tetragonal V₂CN (P4/mmm), -0.8% biaxial strain in the (110) plane; PBE+D2; computed energy gap 0.00 eV
W3Pt (P2/m); DFT (LDA); computed energy gap 0.00 eV
monoclinic Sr₃Pt₂S₇ (C2/m), at 1 GPa; r2SCAN+rVV10; volume 21.7 A^3/atom
rhombohedral BaSnCl₄ (R3̄m); DFT (LDA); conduction-band effective mass 0.71 m₀
orthorhombic ordered PtGe₀.₅Si₀.₅ (Pmma), +2% biaxial strain in the (001) plane, other dimensions held; DFT (r2SCAN); DOS within ~0.2 eV of EF 0.189 states/eV per atom; mean in-plane stress (negative in compression) 6.332 GPa
hexagonal Ag₂In (P6₃/mmc); DFT (r2SCAN); density 9.580 g/cm3; ⟨dNN⟩ 2.805 Å; unit cell dimension a 4.781 Å; length of lattice vector c 5.789 Å; d_avg (Ag site to first-shell neighbours) 3.038 Å
rhombohedral Li₂OsFeN₆ (R3̄); optB86b-vdW; magnetization M 0.00 Bohr magnetons per atom
monoclinic Sc₃Ga₃AlN₇ (Cm); PET-MAD-S 1.6 (machine-learned potential) (remark: without LO-TO splitting); highest-frequency Γ mode without LO–TO splitting 724 cm⁻¹
Ni (Fm-3m); EAM (force field); GH 85.47 GPa; Young's modulus (Voigt–Reuss–Hill average) 221.3 GPa; elastic tensor component C11 244.4 GPa; elastic tensor component C12 147.2 GPa; elastic tensor component C44 124.7 GPa; Hill-averaged Poisson ratio 0.295; vs expt.: shear modulus = 75.8 GPa (fcc), Young's modulus = 200 GPa (fcc, 298 K), C11 = 250 GPa (single crystal, 298 K, demagnetised), C12 = 147 GPa (fcc, single crystal), C44 = 124 GPa (single crystal, resonant frequency in saturating field), Poisson's ratio = 0.31 (polycrystal, 295 K)
tetragonal zinc indium sulfide (I4̄); DFT-PBE; enthalpy of formation -0.63 eV atom⁻¹
hexagonal magnesium sulfide (P6₃mc); DFT-PBEsol; unit cell dimension a 4.010 Å; length of lattice vector c 12.96 Å; density 2.074 g/cm3; ⟨dNN⟩ 2.446 Å; shortest bond length from S to its first coordination sphere 2.444 Å; distance from S to its farthest first-shell neighbor 2.454 Å; vs expt.: MgS (cubic, Fm-3m): density = 2.68 g/cm³ (298 K)
rhombohedral Cs₂LiLuCl₆ (R3̄m), -1.2% uniaxial strain along [11-20]; DFT (LDA); length of lattice vector c 35.50 Å; density 4.260 g/cm3; ⟨dNN⟩ 2.680 Å; shortest bond length from Cl to its first coordination sphere 2.409 Å; distance from Cl to its farthest first-shell neighbor 2.608 Å; average transverse strain 0.261 %
AlPS4 (P-42c), +0.8% biaxial strain in the (001) plane; PBE+D3(BJ); εs 6.3
BaSrSnTiO6 (Pmm2); HSEsol; computed minimum vertical band gap 4.735 eV
monoclinic BaCuB₂O₅ (C2), +1.5% biaxial strain in the (001) plane; PET-OMat-S (machine-learned potential); E_strain 2.132 meV atom⁻¹; mean in-plane stress (negative in compression) 1.678 GPa
tetragonal LiCaSb (P4/nmm), +3% biaxial strain in the (001) plane, other dimensions held; DFT-PBEsol; ⟨dNN⟩ 2.978 Å; shortest bond length from Li to its first coordination sphere 2.874 Å; distance from Li to its farthest first-shell neighbor 3.320 Å